* Y6ZnSe3S2 (C2/m): r²SCAN ΔH_f -1.86 eV atom⁻¹
* CsKSiTeS2 (C2/m): r²SCAN+rVV10 ΔH_f -1.15 eV atom⁻¹
* Pd4GaSn2 (P1): r²SCAN ΔH_f -0.48 eV atom⁻¹
* Na2Ni(SeO4)2 (P-1): r²SCAN+U ΔH_f -1.27 eV atom⁻¹
* ordered Zr1.5Ti0.5In (Cmmm): r²SCAN ΔH_f -0.28 eV atom⁻¹
* FeAsO4 (P6_422): r²SCAN+U ΔH_f -1.47 eV atom⁻¹ [measured: FeAsO4 (P21/c): formation enthalpy -899 kJ/mol (298.15 K, calorimetry)]
* La6Ni3Cu (P21/m): r²SCAN ΔH_f -0.16 eV atom⁻¹
* C14H13Ag2NO5P2 (P-1): r²SCAN+rVV10 ΔH_f -0.37 eV atom⁻¹